First-principles data

C20Cl14N4 (P-1), at 3 GPa / DFT (r2SCAN) / computed smallest direct gap: 1.389 eV
Sn6H18F2N2Pd (C2/m) / r²SCAN+rVV10 / computed smallest direct gap: 2.455 eV
Cs2RbAsF6 (Fm-3m), +2.4% biaxial strain in the (110) plane / DD-r²SCANH / computed smallest direct gap: 8.073 eV
TaLuS4 (P2/m), on the lattice of ScTaS4 / HSE06+D3(BJ) / computed smallest direct gap: 0.452 eV / shear modulus (Hill average): 39.77 GPa / Young's modulus (Hill average): 96.95 GPa / Poisson's ratio (Hill average): 0.219
PtRb2BrCl2I (Amm2) / hybrid DFT (HSE06) / computed smallest direct gap: 2.758 eV
InGa2BN4 (R3m) / hybrid DFT (HSE06) / computed smallest direct gap: 2.100 eV
SnPdSe4 (C2/m), started as C2/m / PBE0 / computed smallest direct gap: 1.426 eV
In2Se5 (Cc) / DFT-LDA / computed smallest direct gap: 1.082 eV
famatinite Cu3SbS4 (I-42m) / hybrid DFT (HSE06) (remark: doubtful) / computed smallest direct gap: 0.476 eV; vs observed: band gap 0.74 eV (famatinite, 298 K)
YGaAl2N4 (C2/m) / TASK / computed smallest direct gap: 3.057 eV
Zn3Be2SSe4 (R3m) / hybrid DFT (HSE06) / computed smallest direct gap: 3.121 eV
ordered PbS0.2Te0.8 (R-3m), +0.75% biaxial strain in the (11-20) plane / hybrid DFT (HSE06) / computed smallest direct gap: 1.099 eV
ordered MoSe1.5Te0.5 (P3m1) / hybrid DFT (HSE06) / computed smallest direct gap: 1.344 eV; vs observed: MoSe1.5Te0.5 (alloy, P63/mmc): optical gap 1.42 eV (1 layer, photoluminescence peak)
cubic TiSrO3, +2.4% biaxial strain in the (111) plane, other dimensions held / GW (G₀W₀@r²SCAN) / computed smallest direct gap: 3.581 eV; vs observed: unstrained TiSrO3 (Pm-3m): smallest direct gap 3.74 eV (photoelectrolysis quantum efficiency)
Ba3SiSe (Imma) / PBE0 / computed smallest direct gap: 1.273 eV
ordered PdSi2.5Ge0.5P2 (P1), -4.5% uniaxial strain along [010], other dimensions held / hybrid DFT (HSE06) / computed smallest direct gap: 1.401 eV / energy relative to the unstrained cell: 28.10 meV/atom / uniaxial stress, positive in tension: -12.02 GPa
Cu6SnWSe8 (F-43m) / hybrid DFT (HSE06) / computed smallest direct gap: 1.117 eV
Ba5Sb2OS (P4/mmm) / MVS / computed smallest direct gap: 1.198 eV
HfSrSe3 (Amm2) / TASK / computed smallest direct gap: 1.755 eV
GeSi2O6 (C222) / PBE0@PBE / computed smallest direct gap: 7.482 eV
AlBNP (C2/m), at 5 GPa / hybrid DFT (HSE06) / computed smallest direct gap: 2.344 eV / hole mass (harmonic mean over directions): 0.603 m_e
In2LaNaI6 (R3), -1.5% uniaxial strain along [0001] / Hartree-Fock / computed smallest direct gap: 8.796 eV
Li2RbBrCl2 (Immm), +1.6% uniaxial strain along [010], other dimensions held / DFT-LDA / computed smallest direct gap: 4.823 eV
NaAuH2S2 (Pm) / DFT (PBEsol) / computed smallest direct gap: 1.038 eV